{"compound": "Ag₂SrS₂", "space_group": "P3̄m1, #164", "method": "AM05", "volume [Å³ per atom]": 21.5}
{"compound": "BaVN3", "space_group": "Cmcm", "method": "BEEF-vdW", "density of states within about 0.4 eV of the Fermi level [states/eV per atom]": 0.225}
{"compound": "SnNiLa", "space_group": "P6₃/mmc, #194", "method": "PBEsol", "bulk modulus [GPa]": 75}
{"compound": "fluorite-type SrCl₂", "space_group": "Fm3̄m, #225", "observed": "volume 28.23 Å³/atom (diffraction)", "method": "TPSS", "volume [Å³ per atom]": 28.9}
{"compound": "Ga₅InAs₆", "space_group": "P31m, #157", "system": "uniaxially strained by -3% along [112̄0]", "method": "HSE06", "calculated smallest direct gap [eV]": 0.942, "energy relative to the unstrained cell [meV/atom]": 7.740, "uniaxial stress, positive in tension [GPa]": -3.454}
{"compound": "Ta2Rh3Au", "space_group": "Pm", "method": "PBEsol", "volume [Å³ per atom]": 15.3}
{"compound": "SnB₂O₃F₂", "space_group": "P31m, #157", "method": "RS-DDH+SOC", "calculated smallest direct gap [eV]": 7.065}
{"compound": "ordered Cd₀.₅Mg₀.₅Se₀.₂₅Te₀.₇₅", "space_group": "P3m1, #156", "method": "PBEsol", "remark": "doubtful", "mean electronic relative permittivity": 6.761, "long-wavelength refractive index (mean over directions)": 2.600}
{"compound": "Ni₂LaP₂", "space_group": "I4/mmm, #139", "observed": "Debye temperature 426 K (ThCr2Si2-type body-centred tetragonal, ceramic, calorimetric, low-temperature heat capacity)", "method": "PET-OMAD-S (machine-learned potential)", "elastic constant C44 [GPa]": 83.51, "Poisson's ratio (Hill average)": 0.263, "longitudinal speed of sound in a polycrystal [km/s]": 5.440, "transverse speed of sound in a polycrystal [km/s]": 3.087, "elastic Debye temperature [K]": 415.0}
{"compound": "CuV₂Ti", "space_group": "F4̄3m, #216", "method": "PBEsol", "density of states within about 0.2 eV of the Fermi level [states/eV per atom]": 1.110, "mean Fermi velocity [10⁵ m/s]": 2.357, "shear modulus (Hill average) [GPa]": 53.36, "Young's modulus (Hill average) [GPa]": 144.9, "elastic constant C11 [GPa]": 222.0, "elastic constant C12 [GPa]": 144.4}
{"compound": "LaSc3N4", "space_group": "P-43m", "method": "MN15", "calculated band gap [eV]": 4.58}
{"compound": "Ag2Ni5", "space_group": "I4/mmm", "method": "EAM (force field)", "remark": "without LO-TO splitting", "top optical phonon [cm⁻¹]": 281}